Simulation summary

compound	space group	functional	remark	result	measured
HSF	#4	r2SCAN meta-GGA	-	heat of formation -0.65 eV/atom	-
HfAuCd	#189	r2SCAN meta-GGA	-	volume per atom 19.5 A^3/atom	-
Cu$_{3}$Co$_{3}$O$_{8}$	#25	r2SCAN meta-GGA	-	volume per atom 9.6 A^3/atom	-
Cs2MgMnF6	P63mc	r²SCAN+U	the magnetic order is undecided	magnetic moment 0.00 μB per atom	-
thallium bismuth ditelluride	#194	r²SCAN+rVV10	-	volume per atom 34.9 A^3/atom	-
α-lithium boronitride	-	DFT (PBE)	-	heat of formation -0.84 eV/atom	formation enthalpy -534.5 kJ/mol (high-temperature oxide melt drop solution calorimetry)
Sr$_{2}$U$_{2}$O$_{7}$	#6	r²SCAN+U	-	heat of formation -3.50 eV/atom	-
AgIn$_{5}$Po$_{8}$	#111	r²SCAN+rVV10	-	volume per atom 37.7 A^3/atom	-
caesium hydroxide	#36	DFT (PBE)	-	magnetic moment 0.00 μB per atom	-
tripotassium phosphide	#194	DD-RSH-CAM	-	computed bandgap 1.24 eV	-
BaLu$_{2}$S$_{4}$	#63	DD-r²SCANH with spin-orbit coupling	-	minimum direct energy gap less the fundamental gap with the dielectric-dependent hybrid DD-r²SCANH 0.32 eV	-
elpasolite Cs$_{2}$KVF$_{6}$	-	r2SCAN meta-GGA	the magnetic order is undecided	magnetic moment 0.20 μB per atom	-
Ba$_{6}$Co$_{6}$O$_{17}$	#8	HSE06 hybrid DFT	-	E$_{g}$ (HSE06) 1.64 eV	-
Ti4NiBe	Cmmm	r²SCAN+rVV10	-	heat of formation -0.15 eV/atom	-
Ba2CaPuO6	P21/c	r2SCAN meta-GGA	-	reaction energy for O$_{2}$ evolution 5.12 eV per molecule; mass loss as O$_{2}$ in the first decomposition step 2.4 %	-
HoClF$_{2}$	#136	r2SCAN meta-GGA	-	ρ 4.69 g/cm³; ΔE vs. competing phases 64 meV/atom	-
Pd$_{5}$PtCu$_{2}$	#129	r2SCAN meta-GGA	-	volume per atom 14.2 A^3/atom	-
HgCdO2	R-3m	r2SCAN meta-GGA	-	magnetic moment 0.00 μB per atom	-
Lu7Pd2Te2	Imm2	r2SCAN meta-GGA	-	ρ 10.05 g/cm³; ΔE vs. competing phases -12 meV/atom; cohesive energy of the solid 4.79 eV/atom; DOS(E$_{F}$) 0.77 per eV per atom	-
magnesium tin nitride	#122	HSE06 hybrid DFT	-	computed bandgap 2.18 eV	MgSnN2 (alloy, Fm-3m): band gap 2.3 eV
tellurium(IV) oxide	#14	r²SCAN+rVV10	-	G 20 GPa; Young's modulus 50 GPa	TeO2 (P41212): Young's modulus 45 GPa; TeO2 (paratellurite, P41212): shear modulus 19 GPa (298 K, isotropic average)
LiCoFe$_{4}$O$_{8}$	#216	r²SCAN+U	-	ρ 4.71 g/cm³; DOS(E$_{F}$) 0.29 per eV per atom	-
Cs3LiSn4	Pmmn	DFT (PBE)	-	ρ 3.99 g/cm³; cohesive energy of the solid 2.39 eV/atom	-
oxovanadium(V) phosphate	#85	r²SCAN+U	-	volume per atom 11.4 A^3/atom	VO(PO4) (Pnma): volume 11.87 Å³/atom (diffraction)